First-principles data

Task: estimate the PET-OMat-S (machine-learned potential) result for Ge5C3 in P-43m (+1% uniaxial strain along [001]) (remark: without LO-TO splitting).
Answer: maximum zone-center phonon frequency (no LO-TO splitting) 594 cm⁻¹

Q: What does SevenNet-l3i5 (machine-learned potential) give for cubic antiperovskite Ca3SnO (+2.25% shear, axes [001] and [110]) (remark: without LO-TO splitting)?
A: The maximum zone-center phonon frequency (no LO-TO splitting) is 283 cm⁻¹.

Q: What does vdW-DF-C09 give for lead titanate (PbTiO3) in P4mm, tetragonal (biaxially strained by +1.2% in the (001) plane) (remark: without LO-TO splitting)?
A: The maximum zone-center phonon frequency (no LO-TO splitting) is 560 cm⁻¹.
Experiment gives unstrained PbTiO3 (tetragonal, P4mm) a highest zone-centre phonon of 794 cm⁻¹ (single crystal, A1(LO3) mode, Raman).

Task: estimate the MACE-MPA-0 (machine-learned potential) result for the lithium cadmium hydride LiCdH2 in P4/mmm, tetragonal (remark: without LO-TO splitting).
Answer: maximum zone-center phonon frequency (no LO-TO splitting) 1065 cm⁻¹

Q: What does PBE give for hcp Sr in P63/mmc (remark: without LO-TO splitting)?
A: The maximum zone-center phonon frequency (no LO-TO splitting) is 90 cm⁻¹.

Q: What does MACE-MPA-0 (machine-learned potential) give for Ca2LaTaO6 in I4/m (remark: without LO-TO splitting)?
A: The maximum zone-center phonon frequency (no LO-TO splitting) is 795 cm⁻¹.

Task: estimate the PBE result for Ge1 Si3 in P3m1, trigonal (+2.4% biaxial strain parallel to (0001), zero out-of-plane strain) (remark: without LO-TO splitting).
Answer: maximum zone-center phonon frequency (no LO-TO splitting) 459 cm⁻¹
As measured, Si0.75Ge0.25 (diamond-type random alloy, Fd-3m) has a highest zone-centre phonon of 502 cm⁻¹ (film, 300 K, Raman scattering).

Task: estimate the rVV10 result for the tungsten tin telluride WSn3Te8 in P-6m2, hexagonal (remark: without LO-TO splitting).
Answer: maximum zone-center phonon frequency (no LO-TO splitting) 172 cm⁻¹

Q: What does PBEsol give for C3 Hf1 Si2 in Cmc21, orthorhombic (remark: without LO-TO splitting)?
A: The maximum zone-center phonon frequency (no LO-TO splitting) is 845 cm⁻¹.

Q: What does PET-OMat-S (machine-learned potential) give for intermetallic LiCaSn in P-6m2, hexagonal (remark: without LO-TO splitting)?
A: The maximum zone-center phonon frequency (no LO-TO splitting) is 334 cm⁻¹.

Task: estimate the PBE+SOC result for B2 nickel monoaluminide in Pm-3m, cubic (remark: without LO-TO splitting).
Answer: maximum zone-center phonon frequency (no LO-TO splitting) 289 cm⁻¹

Task: estimate the PET-MAD-S 1.6+D3(BJ) (machine-learned potential) result for Ag1 Ga1 S1 Te1 in R3m, rhombohedral (remark: without LO-TO splitting).
Answer: maximum zone-center phonon frequency (no LO-TO splitting) 389 cm⁻¹

Task: estimate the optB88-vdW result for hcp Li in P63/mmc (+2% uniaxial strain along [11-20]) (remark: without LO-TO splitting).
Answer: maximum zone-center phonon frequency (no LO-TO splitting) 320 cm⁻¹

Task: estimate the SevenNet-0 (machine-learned potential) result for intermetallic MnPtCoNi5 in Pmmm, orthorhombic (remark: without LO-TO splitting).
Answer: maximum zone-center phonon frequency (no LO-TO splitting) 270 cm⁻¹

Task: estimate the r2SCAN result for the rubidium nitride RbN2 in I4/mmm, tetragonal (remark: without LO-TO splitting).
Answer: maximum zone-center phonon frequency (no LO-TO splitting) 2003 cm⁻¹

Task: estimate the PET-OMat-S (machine-learned potential) result for PtNi3Si8 in Cmmm (remark: without LO-TO splitting).
Answer: maximum zone-center phonon frequency (no LO-TO splitting) 393 cm⁻¹

Q: What does PBEsol give for intermetallic Hf3Zr in Pmm2, orthorhombic (biaxially strained by -1.2% in the (010) plane) (remark: without LO-TO splitting)?
A: The maximum zone-center phonon frequency (no LO-TO splitting) is 171 cm⁻¹.

Task: estimate the PET-OMat-S (machine-learned potential) result for B3 aluminum phosphide (biaxially strained by -1.6% in the (001) plane) (remark: without LO-TO splitting).
Answer: maximum zone-center phonon frequency (no LO-TO splitting) 439 cm⁻¹
In the lab, unstrained AlP (F-43m) shows a zone-centre TO phonon of 54.6 meV, or 440 cm⁻¹ (300 K).

Task: estimate the r2SCAN result for a free-standing 2D crystal of carbon (C) (+1% in-plane uniaxial strain perpendicular to the shortest lattice vector) (remark: without LO-TO splitting).
Answer: maximum zone-center phonon frequency (no LO-TO splitting) 1591 cm⁻¹

Q: What does revPBE give for the strontium hafnium phosphide SrHfP2 in R-3m, rhombohedral (at a pressure of 2 GPa) (remark: without LO-TO splitting)?
A: The maximum zone-center phonon frequency (no LO-TO splitting) is 327 cm⁻¹.

Q: What does MACE-MPA-0 (machine-learned potential) give for the barium strontium niobium oxide BaSrNb2O6 in P4/mmm, tetragonal (remark: without LO-TO splitting)?
A: The maximum zone-center phonon frequency (no LO-TO splitting) is 576 cm⁻¹.

Q: What does PBEsol give for zircon-type scandium phosphate in I41/amd, tetragonal (biaxially strained by -1% in the (001) plane) (remark: without LO-TO splitting)?
A: The maximum zone-center phonon frequency (no LO-TO splitting) is 1063 cm⁻¹.

Task: estimate the r2SCAN result for rocksalt barium oxide (at a pressure of 2 GPa) (remark: without LO-TO splitting).
Answer: maximum zone-center phonon frequency (no LO-TO splitting) 133 cm⁻¹
As measured, BaO (Fm-3m) at ambient pressure has a highest zone-centre phonon of 146 cm⁻¹ (infrared TO mode).

Task: estimate the r2SCAN result for Ga4PAs3 in P-43m (remark: without LO-TO splitting).
Answer: maximum zone-center phonon frequency (no LO-TO splitting) 343 cm⁻¹